Computed values

| Crystal | Space group | Case | Theory | Result | measured |
|---|---|---|---|---|---|
| zircon gadolinium vanadate | - | - | BEEF-vdW | spin moment per Gd atom 6.86 μB | - |
| cubic diamond (carbon) | - | on the r2SCAN structure | CAM-B3LYP | theoretical Eg (direct) 10.14 eV | smallest direct gap 7.4 eV (diamond, 300 K) |
| K2CuGa3Se6 (potassium copper gallium selenide) | C2/c | - | vdW-DF3-opt2 | average volume per atom 26.2 Å³ per atom | volume 26.18 Å³/atom (293 K, diffraction) |
| niobium triselenide | P21/m | - | r2SCAN | average volume per atom 22.6 Å³ per atom | volume 21.24 Å³/atom (diffraction) |
| Li2In2GeS6 | Cc | - | B3LYP | length of lattice vector a 12.536 Å; unit cell dimension b 7.309 Å; unit-cell edge length c 12.481 Å; lattice parameter β 109.85 degrees | a = 12.165, b = 7.084, c = 12.131 Å (single crystal, 296 K, single-crystal diffraction, on the paper's own axes) |
| Cs2HgSe2 (cesium mercury selenide) | Pbam | on the r2SCAN+rVV10 structure | DD-RSH-CAM with spin-orbit coupling | theoretical bandgap energy 3.74 eV | band gap 2.9 eV (powder, diffuse reflectance) |
| CsErZnTe3 (cesium erbium zinc telluride) | Cmcm | - | vdW-DF3-opt2 | average volume per atom 34.7 Å³ per atom | volume 35.01 Å³/atom (153 K, diffraction) |
| tungsten ditelluride | Pmn21 | - | r2SCAN+D3 | spin moment per W atom 0.00 μB | - |
| Y-cesium tin iodide | - | - | BEEF-vdW | length of lattice vector a 10.941 Å; unit cell dimension b 4.891 Å; unit-cell edge length c 18.323 Å | a = 10.35, b = 4.763, c = 17.684 Å (300 K, X-ray diffraction, on the paper's own axes) |
| monoclinic tungsten dioxide | - | - | RPBE | total magnetic moment per atom 0.00 μ_B/atom | - |
| zircon-type lutetium orthovanadate | - | - | vdW-DF3-opt2 | theoretical Eg (direct) 2.87 eV | band gap 3.87 eV (luminescence excitation spectra) |
| Ba2HgS5 (barium mercury sulfide) | Pnma | - | vdW-DF-cx | length of lattice vector a 12.118 Å; unit cell dimension b 8.534 Å; unit-cell edge length c 8.274 Å | a = 12.19, b = 8.677, c = 8.371 Å (293 K, diffraction, on the paper's own axes) |
| alpha-CsCl | Pm-3m | - | r2SCANh | C33 37.4 GPa; C44 9.1 GPa; C66 9.1 GPa | C44 8 GPa (single crystal, 293 K, ultrasonic) |
| zinc chromite | Fd-3m | - | r2SCAN0 | C33 305 GPa; C44 107 GPa; C66 107 GPa | - |
| Bi7O5F11 | C2 | - | r2SCAN+D4 | average volume per atom 14.7 Å³ per atom | volume 14.85 Å³/atom (293 K, diffraction) |
| CdCs2Ge3S8 | P212121 | on the r2SCAN+rVV10 structure | HSE06 | theoretical Eg (direct) 3.42 eV | band gap 3.38 eV (orthorhombic) |